HfBe$_2$ (P6$_3$/mmc) by r²SCAN+rVV10 => volume 13.0 Å³/atom
CaScIr5P2 (P4/mmm), wavelength: 450, thickness: 10 by DFT-PBEsol => chroma C* 1, share of sunlight that a flat surface absorbs 44 %, transmittance of daylight through a film 10 nm thick 18 %, width of the hyperbolic range of photon energy 0.00 eV, contrast of the reflectance between polarisations at 450 nm 3 points
NiCd (P4/mmm) by DFT-r2SCAN => volume 14.7 Å³/atom; vs expt.: NiCd (Fd-3m): volume = 15.39 Å³/atom (diffraction)
Nb$_2$BN (Cmcm) by r²SCAN+rVV10 => volume 11.0 Å³/atom
gold monochloride (AuCl) (I4$_1$/amd) by vdW-DF-cx => net magnetic moment 0.00 μB/atom
fluorite-type SrCl2 (Fm-3m) by r²SCAN+D3 => formation energy -2.93 eV/atom; vs expt.: formation enthalpy = -828.9 kJ/mol (cubic, 298 K)
LiMg$_4$Au$_5$Ge$_5$ (I$\bar{4}$), wavelength: 633, thickness: 10 by DFT-PBEsol => least plasma energy over polarisations 5.91 eV, ratio of the second-greatest to the greatest of the three principal plasma energies 1, width of the clear window above the lowest plasmon 0.00 eV, reflectance at 633 nm 69 %, plasmonic quality −ε1/ε2 at 633 nm 1.31, lightness L* 72
CsNaLi$_3$Cl$_5$ (Pm) by PBEsol, of the electrons alone, at long wavelengths => refractive index 1.621, birefringence 0.031
octalithium stannate (Li$_8$SnO$_6$) (Cm) by DFT-HSE06 => computed least direct gap 4.12 eV, density 3.01 g/cm³, energy above competing phases 84 meV/atom
CuAu-ordered copper gallium disulfide, carriers: electrons by a model fitted to full electron-phonon transport (PBEsol, on bands fitted to HSE06's, with spin-orbit coupling) => best power factor with electrons, as a mean over directions, by a model fitted to full matrix elements 9.3 μW/(cm K²)
NaScTi$_2$O$_6$ (Pmc2$_1$) by DFT-HSE06 => electronic permittivity 4.96, lowest optical vibration at Γ 137 cm⁻¹, highest vibration at Γ, with the longitudinal shift 874 cm⁻¹
ThCdAsN (P4/nmm) by DD-RSH-CAM with spin-orbit coupling => computed band gap 1.25 eV